Mg2C (space group Fm-3m), -1.5% biaxial strain in the (001) plane; HSE; average volume per atom 13 Å³ per atom
BaHAt (space group P4/nmm); r²SCAN; average volume per atom 31 Å³ per atom
Pd$_2$AgB (space group R3m); GGA-PBEsol; average volume per atom 14 Å³ per atom
ordered Na$_{0.5}$K$_{0.5}$Cl (space group R$\bar{3}$m); GGA-PBEsol; average volume per atom 26 Å³ per atom
SrNbP$_2$O$_8$ (space group C2/m); HSE; average volume per atom 14 Å³ per atom
Ga$_4$B$_2$As$_3$Sb$_3$ (space group P3m1), +1.5% biaxial strain in the (0001) plane; LDA; average volume per atom 22 Å³ per atom
Ni3Sb (space group Pm-3m); HSE; average volume per atom 12 Å³ per atom [lab value: Ni3Sb (Pmmn): volume 13.02 Å³/atom (diffraction)]
ordered TaW0.5Mo0.5P2 (space group P-6m2, no. 187); GGA-PBEsol; average volume per atom 15 Å³ per atom
In3GaP3As (space group Cm), +2.4% biaxial strain in the (001) plane; GGA-PBEsol; average volume per atom 25 Å³ per atom
TlGa3Al2P6 (space group P3m1); GGA-PBEsol; average volume per atom 21 Å³ per atom
H$_4$NF (space group P6$_3$mc), at 6 GPa; LDA; average volume per atom 8 Å³ per atom [lab value: H4NF (P63mc) at ambient pressure: volume 10.17 Å³/atom (diffraction)]
ordered GaP$_{0.5}$As$_{0.5}$ (space group P3m1), +0.5% biaxial strain in the (0001) plane; GFN1-xTB (tight binding); average volume per atom 23 Å³ per atom
Sc$_4$NiCu$_3$ (space group P4/mmm); PET-OMat-S (machine-learned potential); average volume per atom 17 Å³ per atom
RuRh3 (space group Pmmm); LDA; average volume per atom 13 Å³ per atom
CuAlSeTe (space group I2$_1$2$_1$2$_1$); GGA-PBEsol; average volume per atom 24 Å³ per atom
Nb$_7$Cu (space group P4/mmm); GFN1-xTB (tight binding); average volume per atom 18 Å³ per atom
Sc5TiW2Zn4 (space group I4mm); r²SCAN; average volume per atom 18 Å³ per atom
TaNi$_6$Ga (space group P4/mmm); MACE-MPA-0 (machine-learned potential); average volume per atom 12 Å³ per atom
divanadium trioxide (space group Immm); HSE; average volume per atom 10 Å³ per atom [lab value: V2O3 (R-3c): volume 9.91 Å³/atom (diffraction)]
Hg$_2$Zn$_3$S$_2$Te$_3$ (space group Imm2); PET-MAD-S 1.6 (machine-learned potential); average volume per atom 27 Å³ per atom
Ti3NbCN3 (space group Pmm2); SevenNet-l3i5 (machine-learned potential); average volume per atom 10 Å³ per atom
K2Ca2BiAs (space group P4mm); r²SCAN; average volume per atom 37 Å³ per atom
RbMg$_4$P$_2$As (space group P4/mmm); MS1; average volume per atom 25 Å³ per atom
ordered Sn$_{0.25}$Ge$_{0.75}$Te (space group P3m1); LDA; average volume per atom 30 Å³ per atom
B$_6$PAs$_3$Sb$_2$ (space group P3m1); GAM; average volume per atom 15 Å³ per atom
In2BiSbS6 (space group Pmn21), -0.75% biaxial strain in the (100) plane; GGA-PBEsol; average volume per atom 23 Å³ per atom
NiAlGe (space group F$\bar{4}$3m); rev-vdW-DF2; average volume per atom 15 Å³ per atom
PbSiGe$_6$ (space group I$\bar{4}$), +3% biaxial strain in the (001) plane; GFN1-xTB (tight binding); average volume per atom 26 Å³ per atom
Ba2SrZn3O6 (space group C2); vdW-DF-cx; average volume per atom 16 Å³ per atom
ordered AlP$_{0.6}$Sb$_{0.4}$ (space group I$\bar{4}$m2); PET-OMAD-S (machine-learned potential); average volume per atom 24 Å³ per atom
FeAuBi$_3$ (space group P2$_1$/m); GGA-PBEsol; average volume per atom 24 Å³ per atom
gold (space group R$\bar{3}$m); PET-OMAD-S (machine-learned potential); average volume per atom 17 Å³ per atom [lab value: Au (Fm-3m): volume 16.96 Å³/atom (diffraction)]